PBE+D3 gives chalcopyrite CuGaTe$_2$ in #122 a computed band gap of 0.4 eV. In experiments on it, the band gap is 1.23 eV (chalcopyrite). r²SCAN+D3 predicts that tetragonal TlSe in I4/mcm has a volume per atom of 28 Å³ per atom. As measured, it has a volume of 28.02 Å³/atom (diffraction). r²SCAN0 predicts that demicheleite-(Br) (BiSBr) has a lattice parameter a of 8.320 Å, a b-axis length of 4.065 Å and a c of 10.154 Å. Experiment gives it a = 8.02, b = 4.01, c = 9.7 Å (diffraction, on the paper's own axes). DFT (r2SCAN) predicts that cubic ScF$_3$ (structure relaxed with r2SCAN+D4) (remark: of the electrons alone, at long wavelengths) has an optical refractive index of 1.46 and an optical birefringence of 0.000. In the lab, it shows a refractive index of 1.401 (at 589 nm, only one index listed). vdW-DF-cx gives calcite-type FeBO$_3$ (remark: in its own antiferromagnetic order) a net spin moment of 0.0 Bohr magnetons per atom. revTPSS predicts that brucite (Mg(OH)$_2$) has a modulus of elasticity in shear (isotropic) of 38.6 GPa, an isotropic modulus of elasticity E of 91.1 GPa, an isotropic transverse contraction ratio of 0.180, a stiffness matrix element C11 of 159 GPa, a stiffness matrix element C12 of 45.8 GPa and a stiffness matrix element C13 of 9.7 GPa. Experiment gives Mg(OH)2 (P-3m1) a shear modulus of 33.4 GPa (Brillouin elastic constants), a C11 of 156.7 GPa (brucite, trigonal, single crystal, 300 K, Brillouin scattering), a C12 of 44.4 GPa (brucite (CdI2-type, trigonal), single crystal, 300 K, Brillouin spectroscopy) and a C13 of 12 GPa (brucite, trigonal, single crystal, 300 K, Brillouin scattering). HSEsol gives orthorhombic GdMnO$_3$ a lattice parameter a of 5.838 Å, a b-axis length of 7.332 Å and a c of 5.278 Å. As measured, it has a = 5.866, b = 7.431, c = 5.318 Å (diffraction, on the paper's own axes). r²SCAN+D3 gives hexagonal YInO$_3$ in #185 (remark: of the electrons alone, at long wavelengths) an optical refractive index of 2.01 and an optical birefringence of 0.0273. PBE+D3 gives Rh in Fm-3m a modulus of elasticity in shear (isotropic) of 169 GPa, an isotropic modulus of elasticity E of 422 GPa, an isotropic transverse contraction ratio of 0.252, a stiffness matrix element C11 of 450 GPa, a stiffness matrix element C12 of 200 GPa and a stiffness matrix element C13 of 200 GPa. Experimentally, Rh (Fm-3m) has a shear modulus of 149 GPa, a Young's modulus of 378.93 GPa (polycrystal, 298 K), a Poisson's ratio of 0.26 (fcc), a C11 of 413 GPa (fcc, 300 K) and a C12 of 194 GPa (fcc, 300 K). r²SCAN+rVV10 with independent particles and G0W0's gap predicts that B1 KI (at the r2SCAN+rVV10 geometry) has a high-frequency dielectric constant ε$_∞$ of 2.68. When it is measured, the electronic permittivity is 2.64 (squared refractive index extrapolated from visible to infinite wavelength). PET-MAD, harmonic, on a structure that the potential relaxed and DFT didn't gives ZrSiS in #129 (remark: without LO-TO splitting) a highest optical phonon frequency at Γ of 325 cm-1. Experimentally, it has a highest zone-centre phonon of 347 cm⁻¹ (tetragonal PbFCl-type, single crystal, 300 K, Raman spectroscopy). vdW-DF3-opt2 gives CoGa2O4 in Imma a ΔH$_f$ of -1.6 eV/atom. PBE0 gives rock-salt CaO in Fm-3m (remark: without LO-TO splitting) a highest optical phonon frequency at Γ of 279 cm-1. In experiments on it, the highest zone-centre phonon is 295 cm⁻¹ (infrared dielectric response). r²SCAN+rVV10 predicts that ThOTe in #129 has a ΔH$_f$ of -2.9 eV/atom. DFT-PBEsol gives tetragonal TlInSe$_2$ in #140 an incompressibility of 30 GPa. revPBE gives C40 VSi$_2$ a lattice parameter a of 4.586 Å and a c of 6.390 Å. Experimentally, it has a = 4.56, c = 6.36 Å (C40). PBE+D3 gives NaH$_3$Se$_2$O$_6$ in #14 a volume per atom of 12 Å³ per atom. RPBE gives the cesium hafnium fluoride Cs$_2$HfF$_6$ in #164 a ΔH$_f$ of -3.4 eV/atom. B3LYP gives gadolinium orthoferrite (GdFeO3) (remark: without LO-TO splitting) a highest optical phonon frequency at Γ of 632 cm-1. When it is measured, the highest zone-centre phonon is 640.5 cm⁻¹ (powder, 80 K, Raman). DFT (r2SCAN) predicts that CdFe$_2$O$_4$ spinel ferrite has a volume per atom of 12 Å³ per atom. BLYP predicts that tetragonal Mn$_2$B has a local spin moment on Mn of 1.47 μB and a local spin moment on B of 0.00 μB. r²SCAN+rVV10 predicts that FeSiO3 in Pbca has an atomisation energy per atom of 6.01 eV/atom. DFT-PBE gives the lutetium silicide Lu$_5$Si$_3$ in #193 a lattice parameter a of 8.214 Å and a c of 6.148 Å. Experiment gives it a = 8.241 Å (Mn5Si3 type). B3LYP predicts that SnP$_2$S$_6$ in #146 (remark: it relaxed far from the starting structure) has a volume per atom of 41 Å³ per atom. G0W0 from PBE gives RbY(TeO$_3$)$_2$ in #62 (with r2SCAN cell and atomic positions) a computed band gap of 5.1 eV. r²SCAN0 gives the terbium manganese oxide TbMnO$_3$ in #62 (remark: in its own antiferromagnetic order; 4f moments left out) a net spin moment of 0.0 Bohr magnetons per atom. PBE0 predicts that linnaeite (Co$_3$S$_4$) has a computed band gap of 2.4 eV. r²SCAN0 predicts that CsYZnSe3 in Cmcm has a lattice parameter a of 4.154 Å, a b-axis length of 16.030 Å and a c of 10.979 Å. Experiment gives it a = 4.141, b = 15.815, c = 10.928 Å (153 K, diffraction, on the paper's own axes). DFT (LDA) gives the cobalt boride CoB in #62 a lattice parameter a of 5.031 Å, a b-axis length of 3.029 Å and a c of 3.849 Å. In the lab, it shows a = 5.25, b = 3.042, c = 3.956 Å (powder X-ray diffraction, on the paper's own axes). DFT-PBE gives diamond cubic Si in Fd-3m (remark: of the electrons alone, at long wavelengths) an optical refractive index of 3.60 and an optical birefringence of 0.000. Experimentally, it has a refractive index of 3.42 (mid-infrared). BLYP gives the europium indium arsenide EuIn$_2$As$_2$ in #194 a lattice parameter a of 4.384 Å and a c of 18.411 Å. In experiments on EuIn2As2 (P63/mmc), a = 4.207, c = 17.889 Å (hexagonal, single crystal, 90 K). revPBE+D3 gives LiCrGe$_2$O$_6$ in #14 a lattice parameter a of 9.623 Å, a b-axis length of 8.723 Å, a c of 5.342 Å and a unit-cell angle β of 103.06 °. As measured, it has a = 9.792, b = 8.715, c = 5.335 Å (monoclinic pyroxene, low-temperature, 2 K, neutron powder diffraction, on the paper's own axes).